Calculated properties

When GaTaSe4 [P2/m] is calculated with PBE+D3(BJ), the atomic volume is 22.4 Å3/atom.
When rock-salt cesium chloride [No. 225] is calculated with DFT-r2SCAN, the atomic volume is 43.0 Å3/atom. In experiments on it, the volume is 43.24 Å³/atom (diffraction).
When ZrWO5 [I4mm] (at 1.5 GPa) is calculated with DFT-PBE, the atomic volume is 19.4 Å3/atom.
When monoclinic Ge2 Mg1 O4 Zn1 [No. 6] (Pm-ordered, unlike-pair fraction 50%) is calculated with DFT-r2SCAN, the atomic volume is 14.4 Å3/atom.
When orthorhombic O6 Pb1 Sn1 Zr2 [No. 25] is calculated with DFT-PBE, the atomic volume is 14.9 Å3/atom.
When monoclinic Ni3 Pt1 [No. 12] (+1% [001] uniaxial strain) is calculated with MEAM (force field), the atomic volume is 12.0 Å3/atom.
We ran DFT-PBE on Ru2IrCuAl4 [Pmmm] (+0.75% biaxial strain in the (100) plane) and found that its atomic volume is 13.7 Å3/atom.
We ran DFT-r2SCAN on hexagonal chromium arsenide [No. 194] and found that its atomic volume is 17.0 Å3/atom. Measurements on CrAs (Pnma) find a volume of 15.57 Å³/atom (diffraction).
When orthorhombic Ge1 Si1 [No. 51] (-1% (100) biaxial strain) is calculated with DFT-PBE, the atomic volume is 21.8 Å3/atom.
We ran DFT-PBEsol on R-manganese dioxide and found that its atomic volume is 9.8 Å3/atom. When it is measured, the volume is 9.96 Å³/atom (diffraction).
We ran DFT (LDA) on trigonal Al2 As3 In1 [No. 156] and found that its atomic volume is 23.9 Å3/atom.
When orthorhombic Ag1 Au1 In8 [No. 21] is calculated with DFT-PBE, the atomic volume is 25.9 Å3/atom.